Simulation summary

Na6SbBi [P-6m2] / DFT-r2SCAN (remark: doubtful) / ε_s: 13.7
Sc2Al3B3N8 [Pm] / DFT-PBEsol / volume: 9.4 Å^3/atom
GaAlAs2 [R3m] / DFT-PBEsol / frequency of the lowest Γ-point optical mode (negative values denote imaginary frequencies): 52.69 cm⁻¹
Mo2Se3Te [P3m1], -3% biaxial strain in the (0001) plane / DFT-r2SCAN / theoretical energy band gap: 0.79 eV [experiment: Mo2Se3Te (alloy, P63/mmc): optical gap = 1.42 eV (1 layer, photoluminescence peak)]
MoP2 [C2/m] / SevenNet-0 (machine-learned potential) / frequency of the lowest Γ-point optical mode (negative values denote imaginary frequencies): 114.0 cm⁻¹
Fe5Co3PtNi [Amm2], +2% biaxial strain in the (001) plane, other dimensions held / DFT-PBEsol / average DOS within approximately ±0.2 eV of the Fermi level: 1.012 states/eV per atom / spin polarization near E_F: -53.49 % / largest local spin magnetic moment μ_spin: 2.755 Bohr magnetons / total energy per atom referenced to zero strain: 10.68 meV/atom / mean in-plane normal stress in the tension-positive convention: 7.513 GPa
α-BeSO4 / MACE-MPA-0 (machine-learned potential) / heat of formation: -2.01 eV per atom [experiment: formation enthalpy = -1205.2 kJ/mol, or -2.0818 eV/atom (alpha)]
SnGe3Si2N8 [Pm], +3% equibiaxial strain in (001) / HSE06@PBE / theoretical E_g (direct): 3.363 eV
LaAgO3 [Pm-3m], at 15 GPa / DFT-PBEsol / theoretical energy band gap: 0.00 eV
La2BiInO6 [P-6m2] / RPBE / volume: 17.8 Å^3/atom
GeSi2 [P3m1] / DFT-r2SCAN / calculated density: 3.412 g/cc / mean nearest-neighbour distance: 2.375 Å / length of lattice vector a: 3.895 Å / lattice constant c: 9.539 Å / Ge-site bond length averaged over the 4 nearest neighbours: 2.393 Å
MgGeSn2N4 [C2], shear strain of +1.5% between the [001] and [010] directions / HSE06@PBE / theoretical energy band gap: 1.50 eV